| formula | symmetry | case | functional | volume [Å³/atom] | observed |
|---|---|---|---|---|---|
| Ge2N2O | Cmc21 | - | PBE | 14.3 | volume 13.68 Å³/atom (diffraction) |
| M'-YTaO₄ | P2/c | under biaxial strain of -1.2% in the (001) plane | PBEsol | 11.9 | unstrained YTaO4 (P2/c): volume 12.21 Å³/atom (diffraction) |
| strontium lanthanum tantalum oxide (Sr₂LaTaO₆) | P4/mmm | - | PW91 | 16.5 | - |
| PdWS₃Se | P3m1 | under 1.5 GPa | rev-vdW-DF2 | 18.4 | - |
| cobalt zinc oxide (CoZn₂O₃) | Cm | - | SevenNet-l3i5 (machine-learned potential) | 12.4 | - |
| RbCoGe3O8 | C2 | - | PBE+U | 17.3 | - |
| HfTi3N4 | P4/mmm | +3% biaxial strain in the (100) plane | PBE | 10.7 | - |
| ordered In₀.₂₅Ga₀.₇₅Sb | I4̄2m | Fmm2 ordering | PBEsol | 30.0 | - |
| lead silicide (Pb₃Si) | R3m | - | PET-MAD-S 1.6 (machine-learned potential) | 35.7 | - |
| rubidium zinc mercury chloride (Rb₄ZnHgCl₈) | Pm | - | PBEsol | 31.8 | - |
| Co₂PtNi intermetallic | Pmmm | - | EAM (force field) | 11.8 | - |
| SnSi7C8 | R3m | -0.5% uniaxial strain along [0001] | PET-OMAD-S+D3(BJ) (machine-learned potential) | 10.8 | - |
| ordered InSe₀.₅S₀.₅ | P6̄m2 | - | r²SCAN+D3(BJ) | 28.0 | - |
| HfTi2RuO8 | Pm | - | r2SCAN | 11.0 | - |
| Cd2ZnS3 | I-4m2 | +2% uniaxial strain along [100] | PBEsol | 23.0 | - |
| Ni₂Cu₃ intermetallic | C2/m | under biaxial strain of +2.4% in the (001) plane | PET-OMat-S (machine-learned potential) | 11.5 | - |